{"compound": "Cu₂Al₂S₃Te", "space_group": "C2, no. 5", "method": "M05", "computed widest gap in the density of states around EF [eV]": 3.425, "computed HOMO-LUMO energy gap ΔEHL [eV]": 3.425}
{"compound": "pyroxene-type BiGaO₃", "method": "DD-PBE0", "computed widest gap in the density of states around EF [eV]": 3.606, "computed HOMO-LUMO energy gap ΔEHL [eV]": 3.606}
{"compound": "chalcopyrite AgInSe₂", "method": "PBEsol0", "computed widest gap in the density of states around EF [eV]": 1.484, "computed HOMO-LUMO energy gap ΔEHL [eV]": 1.484, "measured": "band gap 1.18 eV"}
{"compound": "YClBr₂", "space_group": "C2/m, no. 12", "method": "HSE06+D3(BJ)", "computed widest gap in the density of states around EF [eV]": 5.053, "computed HOMO-LUMO energy gap ΔEHL [eV]": 5.053}
{"compound": "pyrochlore-type In₂Si₂O₇", "system": "Pd-on-Si substitution, 1/8 substitution", "method": "HSE06", "computed widest gap in the density of states around EF [eV]": 3.768, "computed HOMO-LUMO energy gap ΔEHL [eV]": 3.768}
{"compound": "sodium strontium vanadium fluoride NaSrVF₆", "space_group": "P312, no. 149", "method": "HSE06", "remark": "doubtful", "computed widest gap in the density of states around EF [eV]": 3.724}
{"compound": "Ag₂Al₂STe₃", "space_group": "C2, no. 5", "method": "HSE06", "computed widest gap in the density of states around EF [eV]": 2.146, "computed HOMO-LUMO energy gap ΔEHL [eV]": 2.146}
{"compound": "alpha-FeSO₄", "system": "neutral vacancy on the O sublattice (2-fold site), supercell size: 36 atoms", "method": "HISS", "remark": "doubtful", "computed widest gap in the density of states around EF [eV]": 5.132}
{"compound": "cesium copper zinc selenide CsCuZnSe₂", "space_group": "Cmme, no. 67", "system": "neutral Se-on-Cu antisite, supercell size: 30 atoms", "method": "r²SCAN", "computed widest gap in the density of states around EF [eV]": 1.859, "computed HOMO-LUMO energy gap ΔEHL [eV]": 0.129}
{"compound": "Al₆AsSb₅", "space_group": "Pmm2, no. 25", "system": "neutral As-on-Al antisite (site 4 of 4), supercell size: 48 atoms", "method": "HSE06", "computed widest gap in the density of states around EF [eV]": 1.235, "computed HOMO-LUMO energy gap ΔEHL [eV]": 1.235}
{"compound": "Ba5SnS6", "space_group": "C2/m", "system": "neutral Ba interstitial, 36-atom cell", "method": "AM05", "remark": "doubtful", "computed widest gap in the density of states around EF [eV]": 0.757}
{"compound": "scheelite-type BaMoO₄", "method": "LDA", "computed widest gap in the density of states around EF [eV]": 4.158, "computed HOMO-LUMO energy gap ΔEHL [eV]": 4.158, "measured": "optical gap 4.5 eV (scheelite, powder, ball-milled 5 h at 500 rpm, crystallite size 24 nm, UV-Vis absorption)"}
{"compound": "Si₃Ge₂Sn", "space_group": "Pmm2, no. 25", "method": "HSE06", "computed widest gap in the density of states around EF [eV]": 0.627, "computed HOMO-LUMO energy gap ΔEHL [eV]": 0.627}
{"compound": "vanadium oxide V₂O₅", "space_group": "Cc, no. 9", "system": "neutral vacancy on the O sublattice (site 3 of 5), supercell size: 28 atoms", "method": "GGA-PBEsol", "computed widest gap in the density of states around EF [eV]": 1.760, "computed HOMO-LUMO energy gap ΔEHL [eV]": 0.042, "measured": "undoped V2O5 (Pmmn): band gap 2.23 eV"}
{"compound": "chalcopyrite ZnSnAs₂", "method": "HSE12s", "computed widest gap in the density of states around EF [eV]": 0.818, "computed HOMO-LUMO energy gap ΔEHL [eV]": 0.818, "measured": "band gap 0.7 eV"}
{"compound": "hafnium tin sulfide HfSnS₄", "system": "2D sheet", "method": "HSE06", "computed widest gap in the density of states around EF [eV]": 1.964, "computed HOMO-LUMO energy gap ΔEHL [eV]": 1.964}
{"compound": "Mg₃BN₃", "space_group": "P6₃/mmc, no. 194", "method": "RS-DDH", "computed widest gap in the density of states around EF [eV]": 3.375, "computed HOMO-LUMO energy gap ΔEHL [eV]": 3.375}
{"compound": "zirconium selenide ZrSe₃", "space_group": "P2₁/m, no. 11", "method": "HSE06", "computed widest gap in the density of states around EF [eV]": 1.018, "computed HOMO-LUMO energy gap ΔEHL [eV]": 1.018, "measured": "optical gap 1.2 eV (ZrSe3 type, optical absorption)"}
{"compound": "θ-Al₂O₃", "method": "PBEsol0", "computed widest gap in the density of states around EF [eV]": 7.217, "computed HOMO-LUMO energy gap ΔEHL [eV]": 7.217, "measured": "band gap 7.4 eV (θ)"}
{"compound": "chalcopyrite AgAlTe₂", "system": "P-on-Te substitution, 1/16 substitution", "method": "HSE06", "computed widest gap in the density of states around EF [eV]": 2.023, "computed HOMO-LUMO energy gap ΔEHL [eV]": 0.000, "measured": "undoped AgAlTe2 (chalcopyrite, I-42d): band gap 2.27 eV (300 K)"}
{"compound": "CaIrO3-type MgGeO₃", "system": "Sr-on-Mg substitution, 1/6 substitution", "method": "optB88-vdW", "computed widest gap in the density of states around EF [eV]": 2.601, "computed HOMO-LUMO energy gap ΔEHL [eV]": 2.601, "measured": "undoped MgGeO3 (Pbca): optical gap 5.68 eV (polycrystal, 295 K, diffuse reflectance)"}
{"compound": "Ga2Te5", "space_group": "I4/m", "system": "Be substituting for Te (4-fold site), 1 in 20", "method": "revPBE0", "computed widest gap in the density of states around EF [eV]": 2.118, "computed HOMO-LUMO energy gap ΔEHL [eV]": 2.118, "measured": "Ga2Te5 (I4/m): smallest direct gap 1.36 eV (film, optical absorption corrected for scattering)"}
{"compound": "MgS₂O₇", "space_group": "P1̄, no. 2", "system": "Sb-on-Mg substitution (site 1 of 2), doped with 25% antimony", "method": "LDA", "computed widest gap in the density of states around EF [eV]": 2.670, "computed HOMO-LUMO energy gap ΔEHL [eV]": 0.572}
{"compound": "double perovskite Ba₂CdWO₆", "space_group": "Fm3̄m, no. 225", "method": "HSE06", "computed widest gap in the density of states around EF [eV]": 4.638, "computed HOMO-LUMO energy gap ΔEHL [eV]": 4.638}
{"compound": "Ag₂ClBr", "space_group": "I4̄2d, no. 122", "system": "S-on-Cl substitution, 1/8 substitution", "method": "HSE06", "computed widest gap in the density of states around EF [eV]": 1.714, "computed HOMO-LUMO energy gap ΔEHL [eV]": 0.000}
{"compound": "ScAu3O6", "space_group": "P-1", "method": "HISS", "remark": "doubtful", "computed widest gap in the density of states around EF [eV]": 3.566, "computed HOMO-LUMO energy gap ΔEHL [eV]": 3.566}
{"compound": "α-NiMoO₄", "space_group": "C2/m, no. 12", "system": "Co-on-Mo substitution (site 2 of 2), 1/4 substitution", "method": "HSE12", "computed widest gap in the density of states around EF [eV]": 1.962, "computed HOMO-LUMO energy gap ΔEHL [eV]": 1.962, "total spin magnetic moment of the cell [Bohr magnetons]": 11, "largest local spin magnetic moment μ_spin [Bohr magnetons]": 2.074, "measured": "undoped NiMoO4 (monoclinic alpha-NiMoO4, C2/m): band gap 2.35 eV (powder, UV-Vis absorption)"}
{"compound": "BiAlB₂O₆", "space_group": "C2, no. 5", "system": "Zn-on-Al substitution, 1/4 substitution", "method": "HSE06", "computed widest gap in the density of states around EF [eV]": 4.630, "computed HOMO-LUMO energy gap ΔEHL [eV]": 0.763, "total spin magnetic moment of the cell [Bohr magnetons]": 1, "largest local spin magnetic moment μ_spin [Bohr magnetons]": 0.230}
{"compound": "HPbOI", "system": "2D sheet", "method": "HSE06", "computed widest gap in the density of states around EF [eV]": 3.492, "computed HOMO-LUMO energy gap ΔEHL [eV]": 3.492}
{"compound": "calcium bismuth oxide CaBi₂O₆", "space_group": "P3̄1m, no. 162", "method": "HSE06", "computed widest gap in the density of states around EF [eV]": 2.813, "computed HOMO-LUMO energy gap ΔEHL [eV]": 2.813}
{"compound": "lead hafnium titanium oxide Pb₂HfTiO₆", "space_group": "Cm, no. 8", "system": "neutral vacancy on the Pb sublattice (site 1 of 2), supercell size: 30 atoms", "method": "GGA-PBEsol", "computed widest gap in the density of states around EF [eV]": 2.739, "computed HOMO-LUMO energy gap ΔEHL [eV]": 0.000}
{"compound": "Mg5SbZn3S9", "space_group": "P1", "system": "middle pair", "method": "HSE06", "computed widest gap in the density of states around EF [eV]": 1.316, "computed HOMO-LUMO energy gap ΔEHL [eV]": 1.316}